{"compound": "NbVC", "space_group": "P3m1", "method": "WC", "remark": "doubtful: it includes the strain energy of another functional's geometry", "formation energy [eV/atom]": -0.50}
{"compound": "Ir3In", "space_group": "Pm-3m", "method": "LDA (VWN)", "density of states within about 0.4 eV of the Fermi level [states/eV per atom]": 1.016}
{"compound": "rock-salt LaSe (0 0 1)", "space_group": "Fm3̄m", "system": "thickness t = 15.3 Å", "method": "PET-OMAD-S (machine-learned potential)", "surface energy [J/m2]": 0.46}
{"compound": "TiSnSe₄ (1 1 0)", "space_group": "Imma", "system": "thickness t = 5.2 Å", "method": "PBE", "remark": "doubtful: it includes the strain energy of another functional's geometry", "surface energy [J/m2]": 0.20}
{"compound": "Ga₃P₂As (1 0 0)", "space_group": "I4̄m2", "system": "thickness t = 3.9 Å", "method": "LDA", "surface energy [J/m2]": 0.75}
{"compound": "Li₂NaPb", "space_group": "Fm3̄m", "method": "PBEsol", "volume [Å³/atom]": 21.0}
{"compound": "Bi₂Se₃", "space_group": "Pnma", "method": "MS2", "computed smallest direct gap [eV]": 1.115, "expt.": "Bi2Se3 (tetradymite, R-3m): band gap = 0.27 eV (298 K)"}
{"compound": "zinc-blende ZnS", "space_group": "F-43m", "system": "(110) surface, 9.5 Å film", "method": "GLLB-SC", "computed band gap [eV]": 4.23, "expt.": "bulk ZnS (β, F-43m): band gap = 3.6 eV (0 K)"}
{"compound": "CrFeB₈", "space_group": "P2/m", "method": "PET-OMat-S (machine-learned potential)", "shear modulus (Hill average) [GPa]": 213.2, "Young's modulus (Hill average) [GPa]": 501.0, "highest zone-centre vibration of the computed cell [cm⁻¹]": 910.5, "energy of mixing from FeB4 and CrB4 in the Pnnm structure [meV/atom]": -5.583}
{"compound": "CdHg₃Zn₂Te₆", "space_group": "P1", "system": "neutral mercury self-interstitial, relative to the pure elements, supercell of 24 atoms", "method": "PBEsol+D3", "remark": "doubtful: it includes the strain energy of another functional's geometry", "formation energy [eV]": 0.92}
{"compound": "MgLiP", "space_group": "P-62m", "system": "Te substituting for P (next to 3 Li and 6 Mg), 11.1% Te", "method": "PBEsol", "remark": "doubtful", "net spin moment of the cell [μB]": 0.330, "largest spin moment on one atom [μB]": 0.023}
{"compound": "WMo₃STe₇", "space_group": "P3m1", "method": "rev-vdW-DF2", "lattice constant a [Å]": 3.488, "lattice constant c [Å]": 27.68}
{"compound": "BeBrCl", "space_group": "Ima2", "method": "LDA", "remark": "doubtful: it includes the strain energy of another functional's geometry", "formation energy [eV/atom]": -1.45}
{"compound": "Pt₄BiSb₇", "space_group": "R3", "method": "SCAN", "remark": "doubtful: it includes the strain energy of another functional's geometry", "formation energy [eV/atom]": -0.59}
{"compound": "Mn₂BiSbSe₄I₂", "space_group": "Cm", "method": "LDA", "remark": "doubtful", "hole mass (harmonic mean over directions) [m_e]": 1.266}
{"compound": "Al₄P₂AsSb", "space_group": "Pm", "method": "r2SCAN", "volume [Å³/atom]": 23.2}
{"compound": "PtPdSi2", "space_group": "Pmc21", "system": "(010) surface, 18.0 Å film", "method": "r2SCAN", "work function [eV]": 4.78}
{"compound": "Zn2SnGeO6", "space_group": "R3", "system": "neutral Zn-on-Sn antisite, 40-atom cell, from the pure elements", "method": "PBE+D3", "remark": "doubtful: it includes the strain energy of another functional's geometry", "formation energy [eV]": 2.94}
{"compound": "SrCaPCl (1 1 0)", "space_group": "P4/mmm", "system": "thickness t = 15.2 Å", "method": "HSE06", "computed band gap [eV]": 1.38}
{"compound": "HfTi₄N₅", "space_group": "R3̄m", "system": "sodium-for-hafnium substitution, 1 out of 4", "method": "r2SCAN", "substitution energy [eV]": 1.51}
{"compound": "rock-salt SrSe", "method": "PBEsol", "computed smallest direct gap [eV]": 2.656, "expt.": "smallest direct gap = 4.47 eV (NaCl type, single crystal, 2 K, direct gap at X point)"}
{"compound": "Pt₃CoGe₂Si₂", "space_group": "Pm", "method": "PBEsol", "density of states within about 0.4 eV of the Fermi level [states/eV per atom]": 0.297}
{"compound": "CoNiIn₂ (1 1 0)", "space_group": "P4/mmm", "system": "thickness t = 6.5 Å", "method": "MACE-MPA-0 (machine-learned potential)", "surface energy [J/m2]": 0.99}
{"compound": "Mn₂Sb", "space_group": "P4/nmm", "method": "PBE", "remark": "not the ground state", "density of states within about 0.2 eV of the Fermi level [states/eV per atom]": 0.905, "spin polarisation near the Fermi level [%]": -7.90, "largest spin moment on one atom [μB]": 2.845, "expt.": "ordered moment = 3.87 μB (for Mn, the larger of two Mn sites' moments, by neutron diffraction)"}
{"compound": "YCuZnP₂", "space_group": "P3m1", "system": "hafnium-for-yttrium substitution, 1 out of 6", "method": "PBEsol", "substitution energy [eV]": 1.60}
{"compound": "SnSb₂Te₄", "system": "free-standing 2D crystal", "method": "r2SCAN", "lattice constant a [Å]": 4.345, "height between the outermost atoms [Å]": 11.08}
{"compound": "Sn₂SeS₃", "space_group": "R3̄m", "method": "PET-MAD-S 1.6 (machine-learned potential)", "volume [Å³/atom]": 24.4}
{"compound": "SnC3Si12", "space_group": "P3m1", "method": "PET-OMat-S (machine-learned potential)", "shear modulus (Hill average) [GPa]": 56.41, "Young's modulus (Hill average) [GPa]": 139.4, "elastic constant C11 [GPa]": 149.3, "elastic constant C12 [GPa]": 48.34, "elastic constant C13 [GPa]": 41.38, "elastic constant C33 [GPa]": 244.1}
{"compound": "Hf2ZrSe6", "space_group": "P-31m", "system": "sheet, 3 layers", "method": "LDA", "computed smallest direct gap [eV]": 1.098}
{"compound": "triclinic CaGe₂O₅", "system": "neutral oxygen-site vacancy (site 5 of 5), relative to the pure elements, supercell of 32 atoms", "method": "PBE", "formation energy [eV]": 3.57}
{"compound": "SiGe", "space_group": "Imm2", "system": "neutral Li interstitial, under +1.2% of biaxial strain in the (110) plane, 32-atom cell, Si-rich", "method": "LDA", "remark": "doubtful: it includes the strain energy of another functional's geometry", "formation energy [eV]": 0.23}
{"compound": "CoPdSi2", "space_group": "P21", "system": "(001) surface, 4.6 Å film", "method": "PET-MAD-S 1.6 (machine-learned potential)", "surface energy [J/m2]": 1.14}